Computed values

PBE0 run on Na3MnCPO7 (space group #11), ε_[001] = +2%, uniaxial finished: highest spin moment of any atom = 4.596 Bohr magnetons
DFT (PBEsol) run on Rb2MnSe2 (space group #72), using the Rb2MnS2 cell parameters finished: highest spin moment of any atom = 4.083 Bohr magnetons
PBE+U run on HgMnF3 (space group #63) finished: highest spin moment of any atom = 4.300 Bohr magnetons
PBE+U run on Sb2Co2Ga2O9 (space group #55) finished: highest spin moment of any atom = 0.000 Bohr magnetons
DFT (PBEsol) run on VO2 (space group #14), using the HfO2 cell parameters (remark: doubtful) finished: highest spin moment of any atom = 0.784 Bohr magnetons
DFT (r2SCAN) run on Ba3MnIrO6 (space group R-3c) finished: highest spin moment of any atom = 4.320 Bohr magnetons
DFT (r2SCAN) run on Sb2V2O7 (space group #74) finished: highest spin moment of any atom = 2.680 Bohr magnetons
DFT (PBE) run on La2Mn5B2 (space group #166) finished: highest spin moment of any atom = 2.520 Bohr magnetons
mBJ run on wolframite-type NiWO4, biaxial ε_∥ = -1.5%, (001) plane finished: highest spin moment of any atom = 1.785 Bohr magnetons; vs observed: unstrained NiWO4 (P2/c): ordered moment = 2.25 μB (single crystal, for Ni, single-crystal neutron diffraction)
DFT (r2SCAN) run on NaTiSSe (space group #25), (001) plane strained biaxially by +3%, remaining dimensions unchanged finished: highest spin moment of any atom = 0.933 Bohr magnetons
revPBE run on MnCoF4 (space group #35), ε_[010] = +1.6%, uniaxial finished: highest spin moment of any atom = 4.462 Bohr magnetons
DFT (LDA) run on VSi3C4 (space group P3m1), on the lattice of ZrSi3C4 finished: highest spin moment of any atom = 0.443 Bohr magnetons